## orthorhombic SiSe2 (No. 72), neutral Se-site vacancy (V_{Se}), 36-atom cell, Si-rich
PBE+D3(BJ) results
formation energy: 1.52 eV

## MgNiF4 (No. 65), neutral Mg-site vacancy (V_{Mg}), 24-atom cell
DFT (PBE) results
remark: doubtful: the moment doesn't fit the electron count, so bands are partly filled on this k-mesh
net spin moment of the cell: 6.233 μB
largest spin moment on one atom: 1.673 μB

## Ge3Si11 (Cm), neutral Ge vacancy (site 3 of 3), 56-atom cell
DFT (r2SCAN) results
mean outward shift of the defect site's first shell of neighbours: -0.301 Å
largest shift of a host atom: 0.435 Å

## Ge3SSeTe(11-20) surface (No. 156), 9.9 Å film
DFT (PBE) results
ionization potential: 4.62 eV

## TiPtSiGe(010) surface (No. 26), 13.1 Å film
DFT (PBE) results
surface energy: 1.36 J/m²

## orthorhombic GeSe, free-standing 2D crystal, 1 layer
optB88-vdW results
ionization potential: 4.70 eV
experiment: GeSe (orthorhombic (GeS-type, Pnma)): ionisation energy = 5.47 eV (photoemission)

## Li6VBr2Cl6 (Fm-3m)
PET-OMat-S (machine-learned potential) results
volume: 19.6 Å³ per atom

## Ba2LaSbO6 (No. 148), Zn-for-La substitution (Zn_{La}), 1 in 4
DFT (r2SCAN) results
substitution energy: 7.74 eV

## ScB2 (Cmmm)
SevenNet-0 (machine-learned potential) results
volume: 10.1 Å³ per atom
experiment: ScB2 (P6/mmm): volume = 10.08 Å³/atom (diffraction)

## ScInGa2O6 (No. 146)
DFT (PBEsol) results
mean electron effective mass: 0.29 electron masses

## CdZn3O4 (No. 156), neutral antisite Zn on the Cd sublattice (Zn_{Cd}), 32-atom cell, from the pure elements
DFT (PBE) results
remark: doubtful: it includes the strain energy of another functional's geometry
formation energy: -1.40 eV

## TaNb2Co8Ni (No. 25), Mn-for-Co substitution (Mn_{Co}) (site 4 of 8), 12.5% Mn
DFT (r2SCAN) results
remark: doubtful
net spin moment of the cell: 6.57 μB

## NbCd3, (111) thin film, about 12 Å thick, with Ag for the outermost Cd
DFT (PBEsol) results
density of states within about 0.2 eV of the Fermi level: 0.766 states/eV per atom

## δ′-NbN(11-20) surface (No. 194), 7.5 Å film
DFT (PBE) results
surface energy: 2.54 J/m²

## gamma-CuBr (No. 216)
DFT (PBE) results
volume: 23.4 Å³ per atom
experiment: volume = 23.03 Å³/atom (diffraction)

## RuNi (R-3m), neutral Ni vacancy, 32-atom cell, Ni-rich
DFT (PBE) results
remark: doubtful: it includes the strain energy of another functional's geometry
formation energy: 1.66 eV